Computed values

Calculations on α′-Ag₃In (space group Pm3̄m, cubic) (-0.5% uniaxial strain along [111]) with DFT-HSE06 (remark: doubtful: the k-mesh, or the interpolation on it, may be too coarse) yield a volume of 19 Å³/atom. When unstrained Ag3In (Pm-3m) is measured, the volume is 17.79 Å³/atom (diffraction).